DFT results

formula & symmetry & case & theory & remark & result & lab value \\
\hline
BaMnRuH6 & Cc, no. 9 & - & r2SCAN & - & modulus of rigidity 25 GPa; E-modulus 66 GPa & - \\
Li3AlF6 & Pm-3n & - & r2SCAN0 & - & theoretical band gap Eg 10.99 eV & - \\
SrSc2TiS6 & Cm & no spin & r2SCAN & - & V/N 21.1 Å^3/atom & - \\
copper metasilicate (CuSiO3) & P2_1/m, no. 11 & - & r2SCAN+U & - & V/N 11.4 Å^3/atom & CuSiO3 (R-3): volume = 15.50 Å³/atom (diffraction) \\
chalcopyrite NaPN2 & I-42d & - & AFQMC on cohesion (against r2SCAN) & - & AFQMC correction to E_coh 0.03 eV per atom & - \\
Mg3NTe2 & P-3m1, no. 164 & - & r2SCAN+rVV10 & - & mass per unit volume 4.90 g/cm³; energy above the convex hull of competing phases 307 meV per atom; E_coh 3.19 eV per atom; density of states at the Fermi level 0.17 per eV per atom & - \\
Li3Te2 & P4/nmm, no. 129 & - & r2SCAN & - & mass per unit volume 3.87 g/cm³; energy above the convex hull of competing phases 118 meV per atom; E_coh 2.81 eV per atom; density of states at the Fermi level 0.10 per eV per atom & - \\
beryllium oxide (BeO) & Pbca, no. 61 & - & r2SCAN & - & V/N 7.1 Å^3/atom & BeO (P63mc): volume = 6.90 Å³/atom (diffraction) \\
Fe2MoO6 & P2_1/c, no. 14 & - & r2SCAN+U & - & formation energy per atom -1.73 eV per atom & - \\
Au2TaF3 & P2_1/m, no. 11 & - & r2SCAN & - & mass per unit volume 10.24 g/cm³; energy above the convex hull of competing phases 56 meV per atom; E_coh 4.95 eV per atom; density of states at the Fermi level 0.13 per eV per atom & - \\
Sr2AlS3 & P-31m, no. 162 & - & r2SCAN & - & formation energy per atom -1.92 eV per atom & - \\
(211)-oriented FeCoSb surface & F-43m, no. 216 & - & r2SCAN & - & surface energy σ 1.53 J/m^2 & - \\
MgSe & P-43m & - & r2SCAN+rVV10 & - & formation energy per atom -1.29 eV per atom & MgSe (phase not stated): formation enthalpy = -272.9 kJ/mol \\
AlSnO2 & P2_1/c, no. 14 & - & r2SCAN+rVV10 & - & mass per unit volume 5.63 g/cm³; energy above the convex hull of competing phases 71 meV per atom; E_coh 5.63 eV per atom; density of states at the Fermi level 0.09 per eV per atom & - \\
Cu3InO3 & P-1, no. 2 & - & r2SCAN+rVV10 & - & magnetization M 0.00 μB/atom & - \\
Cu3CdO4 & Pm-3n & - & r2SCAN+U, by a search for non-collinear orders & - & net magnetisation with non-collinear spins allowed 0.00 μB per formula unit & - \\
Ta8Mn7In5 & Pmmm, no. 47 & - & r2SCAN & - & formation energy per atom -0.06 eV per atom & - \\
Cs8Pb3Sn2S4 & P1, no. 1 & - & r2SCAN+rVV10 & - & magnetization M 0.00 μB/atom & - \\
CaCuMn2Tc4O12 & Immm, no. 71 & - & r2SCAN+U & - & V/N 10.9 Å^3/atom & - \\
Y2ZrNi3Si3 & P-6m2, no. 187 & - & r2SCAN & - & bulk modulus B0 124 GPa & - \\
Mg11Mn7Fe2GaRhGe8O40 & R3m, no. 160 & - & r2SCAN+U & - & bulk modulus B0 176 GPa & - \\
CdI2-type silicon disulfide & - & - & r2SCAN+rVV10 & - & bulk modulus B0 46 GPa & - \\
Mn3Ga2Al2 & C2/m, no. 12 & - & r2SCAN & - & bulk modulus B0 99 GPa & - \\
TiWSi & Fmmm, no. 69 & - & r2SCAN & - & mass per unit volume 9.75 g/cm³; E_coh 6.28 eV per atom; density of states at the Fermi level 0.615 per eV per atom & - \\
Y3AlN4 & I4/mmm, no. 139 & - & r2SCAN & - & mass per unit volume 5.44 g/cm³; energy above the convex hull of competing phases 314 meV per atom; E_coh 5.95 eV per atom & - \\
Ag2InGe & P2_1/m, no. 11 & - & r2SCAN & - & V/N 20.3 Å^3/atom & - \\
ordered GaSb0.5As0.5 & I-42d, no. 122 & - & G0W0 from r2SCAN (with r2SCAN's spin-orbit coupling added) & - & theoretical minimum direct band gap (G0W0+SOC) 0.93 eV; theoretical Eg,dir − Eg (G0W0+SOC) 0.00 eV & - \\
Hg2CdSeS2 & Cmc21 & - & r2SCAN+rVV10 & - & magnetization M 0.00 μB/atom & - \\
(10-12)-oriented Hf2Ti3N4 surface & P-3m1, no. 164 & - & r2SCAN & - & surface energy σ 2.07 J/m^2 & - \\
TaNbO4 & I41md & (110) surface & r2SCAN & - & valence band maximum below the vacuum level 4.93 eV & - \\
K2SrRu2O7 & I4/mmm, no. 139 & - & r2SCAN & - & mass per unit volume 4.95 g/cm³; energy above the convex hull of competing phases -11 meV per atom; E_coh 4.74 eV per atom & - \\
(0001)-oriented AcBiOF4 surface & P3m1, no. 156 & - & r2SCAN & perhaps lowered by a distortion & surface energy σ 0.51 J/m^2 & - \\